First-principles data

At the PET-OMat-S (machine-learned potential) level, Ga4InP2Sb3 [R3m] ((0001) biaxial strain, ε_∥ = +1.5%, ε_⊥ = 0) shows an energy difference ΔE with respect to the unstrained lattice of 4.757 meV atom⁻¹ and an average in-plane normal stress (+ tensile, − compressive) of 1.765 GPa.
According to HSE06, EuGaO3 [C2/m] (+0.8% uniaxial strain along [100]) has a magnetization M of 1.20 μB per atom.
According to PBEsol, C2PbSi [P3m1] (ordered, space group P3m1, 38% unlike pairs) (remark: doubtful: it includes the strain energy of another functional's geometry) has a total energy with respect to the P63mc-ordered phase of 14.62 meV atom⁻¹.
According to GW (G0W0@PBEsol), TlSe-type TlInS2 [I4/mcm] (+3% shear strain between [001] and [100]) has a computed minimum direct band gap of 1.641 eV. In experiments on unstrained TlInS2 (layered, C2/c), the smallest direct gap is 2.58 eV (10 K, absorption and reflection spectroscopy).
According to HSE06@PBE, S2Se3TeZn6 [P3m1] has a computed bandgap energy of 1.23 eV.
At the PET-OMAD-S (machine-learned potential) level, Cu3Ti-type Cu3Sn ((001) plane strained biaxially by +1.5%) shows an energy difference ΔE with respect to the unstrained lattice of 2.857 meV atom⁻¹ and an average in-plane normal stress (+ tensile, − compressive) of 2.107 GPa.
At the PBE level, As2Pd2Sr [I4/mmm] ((001) biaxial strain, ε_∥ = +3%, ε_⊥ = 0) (remark: doubtful: the k-mesh, or the interpolation on it, may be too coarse) shows a D(E) averaged from about 0.2 eV below to about 0.2 eV above E_F of 0.416 states/eV per atom.
According to PBEsol, Co2FeMn [P4/mmm] has a D(E) averaged from about 0.2 eV below to about 0.2 eV above E_F of 0.594 states/eV per atom, an average v_F of 2.827 10⁵ m/s, a spin polarisation of the electronic states near the Fermi level of 63.23 % and a largest on-site spin moment of 2.971 Bohr magnetons.
According to PBEsol, FeCo2 [I4/mmm] has a D(E) averaged from about 0.2 eV below to about 0.2 eV above E_F of 0.809 states/eV per atom, an average v_F of 3.674 10⁵ m/s, a spin polarisation of the electronic states near the Fermi level of -43.52 % and a largest on-site spin moment of 2.459 Bohr magnetons.
At the revPBE level, Cu4In3GaO8 [P2/m] (remark: doubtful: it includes the strain energy of another functional's geometry) shows an enthalpy of formation of -1.00 eV/atom.
At the HSE06@PBE level, CuPt-ordered AsGa2P ((0001) plane strained biaxially by +1.5%) shows a computed bandgap energy of 1.25 eV. Experiment gives unstrained AsGa2P (alloy, F-43m) a band gap of 2.0 eV (300 K).
At the PET-OMat-S (machine-learned potential) level, As3N5 [Imm2] (remark: without LO-TO splitting) shows a highest-frequency Γ mode without LO–TO splitting of 918 1/cm.
According to r2SCAN, MgPbSe2 [R-3m] (under an applied pressure of 1 GPa) has an average volume per atom of 24.5 Å3/atom.
According to PBE0, ZnV2O6 [C2] (+2.25% biaxial strain in the (001) plane) (remark: doubtful: it includes the strain energy of another functional's geometry) has an energy difference ΔE with respect to the unstrained lattice of 0.482 meV atom⁻¹.
At the PET-OMat-S (machine-learned potential) level, AgF6TiTl2 [Fm-3m] ((001) biaxial strain, ε_∥ = +1.5%, ε_⊥ = 0) shows an energy difference ΔE with respect to the unstrained lattice of 1.753 meV atom⁻¹ and an average in-plane normal stress (+ tensile, − compressive) of 0.956 GPa.
At the LDA (VWN) level, Cr2MnNi2Pt3 [Cmmm] (remark: not the ground state) shows a magnetization M of 0.93 μB per atom.